DFT results

Within r2SCAN+D3(BJ), NaBO₂ in C2/c, no. 15 (remark: without LO-TO splitting) is found to have a highest zone-center phonon frequency of 1265 cm⁻¹.
Na₂HgSiTe₄ in I4̄2m, no. 121 was studied in r2SCAN (remark: without LO-TO splitting), where its highest zone-center phonon frequency equals 364 cm⁻¹.
CaRu₂P₂ in I4/mmm, no. 139 was studied in r2SCAN (remark: without LO-TO splitting), where its highest zone-center phonon frequency equals 381 cm⁻¹.
MoPdGe in P6̄2m, no. 189 was studied in PBEsol (remark: without LO-TO splitting), where its highest zone-center phonon frequency equals 288 cm⁻¹.
Within PBEsol, Ga₂AlNAs₂ in I4̄m2, no. 119 (2.5 GPa) (remark: without LO-TO splitting) is found to have a highest zone-center phonon frequency of 468 cm⁻¹.
GaAs in P4₂/mnm, no. 136 was studied in r2SCAN (remark: without LO-TO splitting), where its highest zone-center phonon frequency equals 282 cm⁻¹. Measurements on GaAs (F-43m) find a highest zone-centre phonon of 268.2 cm⁻¹ (far-infrared ellipsometry).
Within PET-OMat-S (machine-learned potential), K₂Zn₂AsSb in P6̄m2, no. 187 (remark: without LO-TO splitting) is found to have a highest zone-center phonon frequency of 226 cm⁻¹.
AgSn₄ in Ccce, no. 68 was studied in HSE06 (remark: without LO-TO splitting), where its highest zone-center phonon frequency equals 145 cm⁻¹.